Calculated properties

1. SrCa3V4(PO4)8 in C2/m: r2SCAN+U largest atomic magnetic moment 0.81 Bohr magnetons, magnetization 0.00 T, energetic preference for ferromagnetism over the lowest-lying alternative ordering -2 meV per magnetic atom
2. trigonal Bi4As2Se3 in P-3m1, trigonal: vdW-DF3-opt2 mass density 8.06 g/cc, decomposition energy (negative if stable) 25 meV atom⁻¹
3. tetragonal AgCd2AlS4 in I-42m, tetragonal: r2SCAN mass density 4.35 g/cc, decomposition energy (negative if stable) 0 meV atom⁻¹, atomisation energy per atom 3.41 eV/atom
4. monoclinic Cd2ZnTe3 in Cc, monoclinic, substitutional Bi impurity at the Te site: the study of a defect (r2SCAN+rVV10, against HSE06's band edges) defect formation energy (DFE) with E_F at the center of the band gap, under defect-favoring growth conditions 0.89 eV, defect formation energy at mid-gap on the lowest-energy site under the most favorable growth conditions 0.83 eV
5. monoclinic Pm2SeO6 in P2_1/c, monoclinic: PBEsol energy to promote an f electron to empty band states (Hubbard-I limit) 6.7 eV
6. tetragonal VMo2O6 in P4_2/mnm, tetragonal: HSE06 cell volume per atom 11 Å³/atom
7. monoclinic Cd2Sn2Sb3As(111) surface in C2, monoclinic: RPBE γ_surf 0.3 J/m²
8. Nb2C in P-3m1: r2SCAN cell volume per atom 14 Å³/atom
9. Ti3SnC2 MAX phase in P63/mmc: r2SCAN cell volume per atom 13 Å³/atom
10. tetragonal Co6GeSi(111) surface in P4/mmm, tetragonal: r2SCAN γ_surf 2.1 J/m²
11. monoclinic Ti8C2N3 in C2/m, monoclinic, dilute limit of Zr doping: r2SCAN Zr solution energy E_sol 0.02 eV, heat of solution of zirconium at its solubility limit 0.31 eV, ΔV per Zr atom 4.3 Å^3
12. rhombohedral Li7TaO6 in R3, rhombohedral: r2SCAN electron polaron level below the CBM 2.08 eV, electron self-trapping energy 0.88 eV, depth of the self-trapped electron level on Ta 2.08 eV
13. triclinic BiNiVO5 in P-1, triclinic: r2SCAN+U mass density 6.18 g/cc, decomposition energy (negative if stable) -4 meV atom⁻¹
14. monoclinic FeAsO4 in P21/c: r2SCAN+rVV10 (remark: without LO-TO splitting) highest-frequency Γ mode without LO–TO splitting 945 cm⁻¹
15. orthorhombic IrCdIn in Pmmm, orthorhombic: r2SCAN mass density 10.94 g/cc, decomposition energy (negative if stable) -22 meV atom⁻¹, atomisation energy per atom 3.74 eV/atom, density of states at the Fermi level 0.31 per eV per atom
16. tetragonal Zr2TaGe2 in P4/mbm, tetragonal: r2SCAN+rVV10 elongation of the Wulff shape 1, flatness of the Wulff construction 1.01, mean surface energy of the equilibrium morphology 2.29 J/m², E_form (5 nm NP) -0.489 eV/atom, sphericity of the equilibrium crystal shape 0.96
17. rhombohedral Ce2Co15Ga2(0001) surface in R-3m, rhombohedral, slab: large: RPBE E_ad of H using RPBE -0.39 eV, E_ad of N using RPBE -1.43 eV, RPBE adsorption energy difference E_ads(H) − E_ads(N) 1.05 eV
18. AgZn2BO4 in I-42m, gap: HSE06, wavelength: 589, thickness: 500: r2SCAN with independent particles and HSE06's gap, at long wavelengths independent-particle refractive index in the long-wavelength limit 1.97, zero-frequency birefringence at the independent-particle level 0.034
19. Pd4GaSi in Pmc21, (011) surface: r2SCAN γ_surf 1.6 J/m²
20. tetragonal Ti2CuSb3(111) surface in P-4m2, tetragonal: PBEsol E_vac − E_F 4.4 eV
21. orthorhombic LiV2N3 in Cmcm, orthorhombic: PBEsol magnetic moment 0.0 Bohr magnetons per atom
22. hexagonal LaNiAs(10-12) surface in P6_3/mmc, hexagonal, no spin: r2SCAN γ_surf 1.2 J/m²
23. tetragonal Ti2PdCu2 in P4/nmm, tetragonal: r2SCAN magnetic moment 0.0 Bohr magnetons per atom
24. pyrochlore gadolinium stannate: HSE06 largest atomic magnetic moment 6.86 Bohr magnetons, magnetization 0.00 T, energetic preference for ferromagnetism over the lowest-lying alternative ordering -1 meV per magnetic atom [observed: ordered moment = 6 μB (pyrochlore, for Gd, 0.1 K, powder neutron diffraction)]
25. orthorhombic YZr2Sn in Cmcm, orthorhombic: r2SCAN+rVV10 bulk modulus B_0 81 GPa
26. tetragonal RbHCl2 in I4/mcm, tetragonal: HSE06 calculated minimum direct band gap 6.88 eV, calculated electronic band gap E_g with SOC included 6.83 eV
27. monoclinic Bi7HfSb24S48 in Cm, monoclinic: r2SCAN+rVV10 cell volume per atom 25 Å³/atom
28. orthorhombic Sc3Ga2Ge3 in Cmcm, orthorhombic: r2SCAN mass density 5.59 g/cc, decomposition energy (negative if stable) 67 meV atom⁻¹, atomisation energy per atom 4.30 eV/atom, density of states at the Fermi level 0.35 per eV per atom
29. trigonal Li2MnO2(0001) surface in P-3m1, trigonal: the study of adsorption in HSE06+D4 (starting from r2SCAN's structures) HSE06+D4 adsorption energy of hydrogen 0.95 eV
30. monoclinic Cu(CO)(HSO4) in P2_1/c, monoclinic: r2SCAN+rVV10 mass density 2.76 g/cc, decomposition energy (negative if stable) 145 meV atom⁻¹, atomisation energy per atom 4.56 eV/atom
31. tetragonal MgAl2SiN4 in I-42m, tetragonal: r2SCAN electron effective mass 0.40 m₀
32. B2 caesium chloride, no spin: r2SCAN cell volume per atom 35 Å³/atom [observed: CsCl (Pm-3m): volume = 34.84 Å³/atom (diffraction)]